| Compound | Space group | Case | Method | Ionisation energy [eV] | experimental value |
|---|---|---|---|---|---|
| (001)-oriented rutile-type magnesium hydride surface | - | 4.5 Å thick film | PBEsol+D3(BJ) | 5.0 | - |
| (10-10)-oriented hexagonal InAlO3 surface | P6_3/mmc | 5.6 Å thick film | LDA | 6.4 | - |
| (11-20)-oriented trigonal InAl2P3 surface | P3m1 | 5.9 Å thick film | PBE+D3 | 5.6 | - |
| (10-10)-oriented wurtzite mercury sulfide surface | - | 3.6 Å thick film | WC | 5.3 | HgS (phase not stated): ionisation energy 5.9 eV (photoelectric threshold) |
| (100)-oriented tetragonal BVS4 surface | I-4 | 10.1 Å thick film | r2SCAN | 5.4 | - |
| (100)-oriented orthorhombic ordered Si0.5Ge0.5 surface | Pmna | H-terminated 6.0 Å slab | PBE | 4.8 | - |
| monoclinic ordered MoS1.5Te0.5 | Cm | isolated sheet, 2-layer-thick film | HSE06@PBE | 5.3 | - |
| (110)-oriented orthorhombic InAlGaAs3 surface | C222_1 | 11.0 Å thick film | PBEsol | 4.6 | - |
| orthorhombic ordered GeS0.5Se0.5 | Pmc2_1 | isolated sheet, thickness 1 layer | rev-vdW-DF2 | 4.8 | GeS0.5Se0.5 (alloy, Pnma): ionisation energy 5.6 eV (XPS) |
| SnSi2Ge3 | Cm | (010) surface, 6.1 Å film, hydrogen-capped | PBE | 4.4 | - |
| (110)-oriented chalcopyrite silver indium selenide surface | I-42d | 4.3 Å thick film | r2SCAN | 6.1 | - |
| high-temperature clinoenstatite (MgSiO3) | C2/c | (001) surface, 7.4 Å film | r²SCAN+rVV10 | 6.2 | - |
| indium antimonide (InSb) | - | (110)-oriented film, ~12 Å thick, outermost Sb replaced by As | PBE+D3(BJ) | 4.5 | - |
| trigonal potassium hexafluorotitanate (K2TiF6) | P-3m1 | (10-10) surface, 19.8 Å thick film | PBEsol | 7.5 | - |
| BaBi2O4 | - | isolated sheet | HSEsol | 5.7 | - |
| orthorhombic zirconium germanate (ZrGeO4) | Cmmm | (010) surface, 16.9 Å thick film | PBEsol | 7.2 | - |